the calcium thorium fluoride CaThF₆ in Fm3̄m was studied in HISS, where its calculated band gap equals 9.8 eV.
the titanium tin oxide TiSnO₄ in I4₁md was studied in rigid-ion Morse (force field), where its volume equals 11 Å³/atom.
Within SevenNet-0 (machine-learned potential), VMoGe4 in C2/m (remark: without LO-TO splitting) is found to have a highest zone-center phonon of 208 cm-1.
LaPd2Al in R-3m was studied in hybrid DFT (HSE06) (remark: without LO-TO splitting), where its highest zone-center phonon equals 276 cm-1.
In₄S₅Te in C2/m was studied in DFT (PBEsol), where its volume equals 24 Å³/atom.
Within DFT (r2SCAN), Ba₂GeSe₄ in Ama2 is found to have a longest distance from Ba to its first shell of neighbours of 3.878 Å.
the hafnium zirconium zinc nitride HfZr₃Zn₂N₂ in Cm was studied in r2SCAN+SOC, where its density of states within about 0.4 eV of the Fermi level equals 0.408 states/eV per atom.
PoGa₂S₄ in I4/m (+1.2% isotropic strain within the (001) plane) was studied in r2SCAN+rVV10, where its volume equals 24 Å³/atom.
the tantalum niobium carbide TaNbC in Cm was studied in PET-OMAD-S (machine-learned potential), where its bulk modulus equals 246 GPa.
Within DFT (LDA), ZnIn₃PTe₃Se in P1 (remark: doubtful: it includes the strain energy of another functional's geometry) is found to have a formation energy of -0.3 eV/atom.
MgV₂S₅O in Cm was studied in DFT (LDA) (remark: doubtful: it includes the strain energy of another functional's geometry), where its energy of mixing from MgV2O6 and MgV2S6 in the C2/m structure equals 32.78 meV/atom.
Within DFT (PBEsol), rock-salt TiC in Fm3̄m (ε = +1.5% along [110], all other strain components zero) is found to have a lowest optical phonon at the zone centre (negative if imaginary) of 512.6 cm⁻¹.
Within PET-OMAD-S (machine-learned potential), the scandium bismuth selenide Sc₃Bi₂Se in Immm (remark: without LO-TO splitting) is found to have a highest zone-center phonon of 226 cm-1.
zinc-blende CdTe (+0.8% [110] uniaxial strain) was studied in MACE-MPA-0 (machine-learned potential), where its energy relative to the unstrained cell equals 0.239 meV/atom and its uniaxial stress, positive in tension equals 0.259 GPa.
Within SG4, HgAlTlSnBr₄ in Cm is found to have a formation energy of -0.6 eV/atom.
Within HISS, ZnAl₄Sb₄S in R3m is found to have a volume of 27 Å³/atom.
When TaIr3 (Pm-3m) is measured, the volume is 14.67 Å³/atom (diffraction). TaIr3 in P63/mmc was studied in r2SCAN+rVV10, where its volume equals 15 Å³/atom.
the cesium lithium cadmium sulfide CsLiCdS₂ in I4̄m2 was studied in DSH, where its calculated smallest direct gap equals 3.950 eV.
the yttrium zirconium scandium phosphide Y₂ZrScP₂ in Immm (-0.8% isotropic strain within the (001) plane) was studied in WC, where its density of states within about 0.2 eV of the Fermi level equals 1.091 states/eV per atom, its energy relative to the unstrained cell equals 1.235 meV/atom and its mean in-plane stress, positive in tension equals -1.648 GPa.
Gd₂Si₂O₇ in C2/m (external pressure of 20 GPa) was studied in BEEF-vdW, where its largest spin moment on one atom equals 6.760 μB.
Within DFT (PBEsol), InGaY2N4 in R3m (+3.6% uniaxial strain along [11-20]) (remark: doubtful) is found to have a static dielectric constant of 15.
Al₅N₂P₃ in R3m was studied in DFT (r2SCAN), where its lattice constant a equals 3.552 Å, its lattice constant c equals 44.31 Å, its density equals 2.632 g/cm³ and its mean distance to the nearest neighbour equals 2.088 Å.
Within DFT (PBEsol), the Zr-Li-Pd-Ag compound Zr₈LiPdAg₂ in I4/mmm is found to have a volume of 20 Å³/atom.
the potassium sodium magnesium arsenide KNaMg₂As₂ in P4mm was studied in DFT (PBEsol), where its formation energy equals -0.6 eV/atom.